| compound | symmetry | theory | result | experiment |
|---|---|---|---|---|
| hexagonal BPt₂ | P6₃/mmc, No. 194 | r²SCAN-L | cell parameter a 2.956 angstrom; unit-cell parameter c 10.389 angstrom | - |
| trigonal Cs₂F₆Hf | P-3m1, No. 164 | r²SCAN+D4 | cell parameter a 6.363 angstrom; unit-cell parameter c 4.962 angstrom | a = 6.39, c = 5 Å (hexagonal, powder, X-ray diffraction card) |
| DyAs | Fm-3m | vdW-DF-cx | cell parameter a 5.745 angstrom | a = 5.78 Å (NaCl type) |
| β-AlLi | Fd-3m, No. 227 | MS2 | cell parameter a 6.314 angstrom | a = 6.36 Å |
| tetragonal B₈Cd₁₂Ge₁₇O₅₈ | P-4, No. 81 | LAK | cell parameter a 15.112 angstrom; unit-cell parameter c 4.747 angstrom | a = 14.928, c = 4.697 Å (293 K, diffraction) |
| Pb | Fm-3m | revPBE | cell parameter a 5.088 angstrom | a = 4.95 Å (polycrystal, 298 K, X-ray powder diffraction) |
| tetragonal γ-AlLiO₂ | - | BEEF-vdW | cell parameter a 5.235 angstrom; unit-cell parameter c 6.299 angstrom | a = 5.169, c = 6.268 Å (γ, tetragonal) |
| monoclinic B₅BaKO₉ | P2₁/c, No. 14 | r2SCAN meta-GGA | cell parameter a 6.690 angstrom; lattice parameter b 14.509 angstrom; unit-cell parameter c 8.482 angstrom; unit cell parameter beta 104.49 degrees | - |